Crystal & Space group & Case & Functional & Remark & Result & lab value \\
\hline
ordered Si0.5Ge2.5N4 & Pm & +5.4% shear strain between [001] and [010] & HSE06 & - & computed lowest direct band-gap energy E_dir 4.204 eV; strain energy per atom 8.726 meV/atom; tangential stress 4.336 GPa & - \\
C8H10 & Pbca & -4.5% biaxial strain in the (100) plane, other dimensions held & vdW-DF-cx & - & computed lowest direct band-gap energy E_dir 5.651 eV & - \\
ordered CdSnSe1.75Te0.25 & Pmm2 & - & HSE06 & - & computed lowest direct band-gap energy E_dir 0.390 eV & - \\
HfSn2S6 & C2/m & - & r2SCAN+D3(BJ) & - & computed lowest direct band-gap energy E_dir 1.483 eV & - \\
Mg2Cd5Se2Te5 & R3m & - & HSE06 & - & computed lowest direct band-gap energy E_dir 1.334 eV & - \\
Ca3Ga2O6 & I4/mmm & - & DD-PBE0 & - & computed lowest direct band-gap energy E_dir 4.811 eV & - \\
theta-Al2O3 & C2/m & - & mBJ & - & computed lowest direct band-gap energy E_dir 6.899 eV & Al2O3 (R-3c): band gap 8.8 eV \\
SiSe2 & P-3m1 & +2.25% biaxial strain in the (0001) plane & M06-SX & - & computed lowest direct band-gap energy E_dir 2.017 eV; harmonic mean of the directional hole effective masses 0.373 m₀ & - \\
Li4PtO4 & I4/m & - & HISS & doubtful: it relaxed to a cell whose proportions differ from the given one's by over 8% & computed lowest direct band-gap energy E_dir 1.871 eV; VRH shear modulus G 34.74 GPa; VRH Young's modulus 89.98 GPa; elastic constant C11 96.05 GPa; elastic constant C12 48.01 GPa; elastic constant C13 65.37 GPa & - \\
Ca3MgFe2O9 & P-3m1 & - & HSE06 & - & computed lowest direct band-gap energy E_dir 1.919 eV; largest local spin magnetic moment μ_spin 2.682 μ_B & - \\
C12H24N2S2 & P-1 & at 1.5 GPa & GW (G0W0 from r2SCAN) & - & computed lowest direct band-gap energy E_dir 4.354 eV & - \\
HfTiZrS3Se3 & R3 & - & rev-vdW-DF2 & doubtful: the gap is so narrow that the bands may be crossed or inverted & computed lowest direct band-gap energy E_dir 0.648 eV & - \\